Calculated properties

Task: estimate the DFT (PBEsol) result for FeNi5 (P-6m2).
Answer: mean atomic volume 11 Å³ per atom

Task: estimate the r2SCAN+SOC result for Zr2TiMo3N6 (P312).
Answer: mean atomic volume 11 Å³ per atom

Q: What does rMS-RPBEl give for B3 magnesium telluride?
A: The mean atomic volume is 35 Å³ per atom.
When MgTe (P63mc) is measured, the volume is 33.00 Å³/atom (diffraction).

Q: What does r2SCAN meta-GGA give for AlCo2Sc (Fm-3m, No. 225)?
A: The mean atomic volume is 13 Å³ per atom.

Task: estimate the DFT-LDA result for Zn2Pd2MgBa (P-3m1, No. 164).
Answer: mean atomic volume 20 Å³ per atom

Task: estimate the r2SCAN meta-GGA result for Ga3ZnMn4Ge4 (Amm2, No. 38).
Answer: mean atomic volume 16 Å³ per atom

Q: What does r2SCAN meta-GGA give for BiBa2KO5 (Immm, No. 71) (under biaxial strain of -2% in the (010) plane)?
A: The mean atomic volume is 18 Å³ per atom.

Q: What does DFT (PBEsol) give for Mo4NbV (P-3m1, No. 164)?
A: The mean atomic volume is 15 Å³ per atom.

Task: estimate the MACE-MPA-0 (machine-learned potential) result for Fe2YGeSi (I4mm, No. 107) (under biaxial strain of -0.75% in the (001) plane).
Answer: mean atomic volume 15 Å³ per atom

Q: What does DFT-LDA give for rhombohedral arsenic tritelluride (uniaxial strain ε = -4.5% along [0001])?
A: The mean atomic volume is 26 Å³ per atom.
Experimentally, unstrained As2Te3 (C2/m) has a volume of 28.25 Å³/atom (diffraction).

Q: What does PET-OMat-S (machine-learned potential) give for SnGa2ZnAs4 (I-42m, No. 121)?
A: The mean atomic volume is 25 Å³ per atom.

Q: What does PET-MAD-S 1.6 (machine-learned potential) give for YFrSe2 (R-3m, No. 166) (uniaxial strain ε = -1.6% along [11-20])?
A: The mean atomic volume is 34 Å³ per atom.

Task: estimate the DFT (PBEsol) result for CaPtNiSi2 (I-4m2).
Answer: mean atomic volume 16 Å³ per atom

Task: estimate the PET-OMat-S (machine-learned potential) result for GaAu3Sb2 (I4/mmm, No. 139).
Answer: mean atomic volume 23 Å³ per atom

Q: What does BLYP give for Ge5SiC2 (R3m, No. 160)?
A: The mean atomic volume is 19 Å³ per atom.

Q: What does r2SCAN meta-GGA give for La2PTe (P4/mmm, No. 123)?
A: The mean atomic volume is 31 Å³ per atom.

Task: estimate the r2SCAN+D3(BJ) result for TiZn6O8 (Fm-3m, No. 225).
Answer: mean atomic volume 10 Å³ per atom

Q: What does PET-OMat-S (machine-learned potential) give for YAcNa2TeS3 (Pm, No. 6)?
A: The mean atomic volume is 27 Å³ per atom.

Q: What does DFT-LDA give for InV3 (Pm-3n, No. 223)?
A: The mean atomic volume is 14 Å³ per atom.

Q: What does r2SCAN meta-GGA give for In3CoNi2 (Cmmm, No. 65)?
A: The mean atomic volume is 17 Å³ per atom.

Q: What does r2SCAN+rVV10 give for NiAu (Pm-3m, No. 221)?
A: The mean atomic volume is 14 Å³ per atom.

Task: estimate the MACE-MPA-0 (machine-learned potential) result for AlTlLi2Se2S2 (C2, No. 5).
Answer: mean atomic volume 24 Å³ per atom

Task: estimate the DFT (PBEsol) result for fergusonite yttrium niobate (C2/c, No. 15).
Answer: mean atomic volume 12 Å³ per atom
As measured, it has a volume of 12.22 Å³/atom (diffraction).

Q: What does HSE06+D3 give for CdPb2I6 (P-31m, No. 162) (external pressure of 1.5 GPa)?
A: The mean atomic volume is 38 Å³ per atom.

Task: estimate the DFT (PBEsol) result for Al2InN3 (I-4m2, No. 119) (uniaxial strain ε = +3% along [110]).
Answer: mean atomic volume 12 Å³ per atom

Task: estimate the DFT (PBEsol) result for Ti2Ba3O7 (Fmm2, No. 42) (uniaxial strain ε = -2.25% along [010]).
Answer: mean atomic volume 14 Å³ per atom

Q: What does HSE06 hybrid DFT give for Al2ScCNO (R-3m, No. 166) (uniaxial strain ε = -1.5% along [11-20])?
A: The mean atomic volume is 11 Å³ per atom.

Q: What does MS1 give for AlRuSr2O6 (Fm-3m, No. 225) (remark: not the ground state)?
A: The mean atomic volume is 12 Å³ per atom.

Task: estimate the HSE06 hybrid DFT result for Ga4NP2Sb (Pmm2, No. 25).
Answer: mean atomic volume 20 Å³ per atom

Q: What does r2SCAN meta-GGA give for Al3InAg (I4mm, No. 107)?
A: The mean atomic volume is 20 Å³ per atom.

Q: What does HSE06 hybrid DFT give for V3W5 (P4/mmm)?
A: The mean atomic volume is 15 Å³ per atom.

Q: What does r2SCAN meta-GGA give for BiIrTi6 (Pm-3, No. 200) (under biaxial strain of +1% in the (001) plane)?
A: The mean atomic volume is 17 Å³ per atom.